| compound | space group | case | theory | remark | result | measured |
|---|---|---|---|---|---|---|
| TaSrF₇ | P2₁/m | - | HSE06+BSE | - | lowest direct exciton binding energy 3.043 eV; spectral position of the lowest-energy bright exciton 6.451 eV; refractive index at 589 nm including excitonic effects 1.615 | - |
| AlCoSb | F4̄3m | - | HSE06 hybrid DFT | - | ΔH_f -0.2 eV/atom | - |
| Ga₂In₂YN₅ | Imm2 | - | r2SCAN meta-GGA | - | density ρ 6.147 g/cm³; ⟨d_NN⟩ 2.065 angstrom; a 3.424 angstrom; cell parameter along the b axis 3.431 angstrom; unit-cell edge length c 24.28 angstrom; average Y-site bond length (4 nearest neighbors) 2.220 angstrom | - |
| Hg₂Cd₃MgSe₂Te₄ | P1 | - | evGW0@r2SCAN | - | calculated band-gap energy 1.1 eV | - |
| AlMg₃Ba₂ | R3̄m | - | SevenNet-0 (machine-learned potential) | - | single-crystal elastic constant C44 13.04 GPa; Hill-averaged Poisson ratio 0.290; polycrystalline P-wave velocity 3.541 km s⁻¹; polycrystalline shear wave velocity 1.926 km s⁻¹; Debye temperature from elastic constants 203.4 K | - |
| ZnCuAg4 | C2/m | - | PET-MAD-S 1.6 (machine-learned potential) | - | ΔH_f 0.0 eV/atom | - |
| zinc telluride | P6₄22 | ε_[0001] = +0.75%, uniaxial | HSE06 hybrid DFT | - | a 4.303 angstrom; unit-cell edge length c 9.803 angstrom; density ρ 6.116 g/cm³; ⟨d_NN⟩ 2.702 angstrom; shortest Zn–neighbor distance in the first coordination shell 2.702 angstrom; maximum distance from Zn to its first-shell neighbors 2.702 angstrom | unstrained ZnTe (F-43m): density = 5.51 g/cm³ (300 K) |
| L12 GaFe₃ | Pm3̄m | sheared by +1.5% between the [001] and [110] axes | DFT (PBEsol) | - | magnetic moment per atom 1.7 Bohr magnetons per atom | - |
| Si₃GeSn₂ | I4̄m2 | (001)-plane biaxial strain: +2% | r2SCAN meta-GGA | - | average volume per atom 26 Å3/atom | - |
| AgZnScY | P4mm | - | PET-MAD-S 1.6 (machine-learned potential) | - | Voigt–Reuss–Hill shear modulus 32.67 GPa; polycrystalline Young's modulus (Hill) 84.95 GPa; single-crystal elastic constant C11 99.37 GPa; single-crystal elastic constant C12 57.40 GPa; single-crystal elastic constant C13 54.41 GPa; single-crystal elastic constant C33 106.2 GPa | - |
| CuHg2InSe4 | I-4 | -0.5% biaxial strain in the (001) plane | r2SCAN meta-GGA | - | average volume per atom 27 Å3/atom | - |
| calcium oxide | P6₃/mmc | - | DFT-LDA | - | calculated minimum direct band gap 3.178 eV | CaO (NaCl type, Fm-3m): smallest direct gap = 6.88 eV (single crystal, 2 K, direct gap at X point) |
| RuRbKO₂Cl₄ | I4̄m2 | - | r2SCAN meta-GGA | doubtful | orientationally averaged effective hole mass (harmonic average) 2.899 m₀ | - |
| kotulskite (palladium monotelluride) | - | - | DFT (PBEsol) | - | electrical resistivity at 300 K 24 μΩ-cm | resistivity = 61.7 μΩ cm (NiAs-type hexagonal, single crystal, 300 K, four-probe resistivity) |
| CuPdSr₂As₂ | P6̄m2 | - | HSE06 hybrid DFT | without LO-TO splitting | highest Γ-point phonon frequency 224 cm⁻¹ | - |
| VTa₂Si₂ | P4/mbm | - | DFT (PBEsol) | - | electrical resistivity at 300 K 52 μΩ-cm | - |
| Mg4Hg2Se2TeS3 | C2 | - | DFT (PBEsol) | - | Voigt–Reuss–Hill shear modulus 14.76 GPa; polycrystalline Young's modulus (Hill) 40.34 GPa; Hill-averaged Poisson ratio 0.366; polycrystalline P-wave velocity 3.877 km s⁻¹; polycrystalline shear wave velocity 1.781 km s⁻¹ | - |
| Mg3SnSe4 | P4/mmm | on the lattice of Mg3SnS4 | r2SCAN+SOC | - | DOS within ~0.2 eV of E_F 0.021 states/eV per atom | - |
| vanadium pentoxide | Cc | - | DFT (PBEsol) | - | average volume per atom 18 Å3/atom | V2O5 (Pmmn): volume = 12.91 Å³/atom (diffraction) |
| In₂NiAgAu₂ | P4̄m2 | - | r2SCAN meta-GGA | - | average volume per atom 20 Å3/atom | - |
| Ta2CrRu | P4/mmm | - | SCAN | - | DOS within ~0.2 eV of E_F 0.287 states/eV per atom; average band velocity magnitude at E_F 4.522 10⁵ m/s | - |
| Au₂ScMg | P6₃/mmc | - | PET-MAD-S 1.6 (machine-learned potential) | without LO-TO splitting | highest Γ-point phonon frequency 283 cm⁻¹ | - |
| AgRbCsSb | Ama2 | (001)-plane biaxial strain: +3% | DFT (PBEsol) | - | frequency of the lowest Γ-point optical mode (negative values denote imaginary frequencies) 28.00 cm⁻¹ | - |
| CsClF₂ | C2/m | - | DFT (PBEsol) | - | ε_s 6 | - |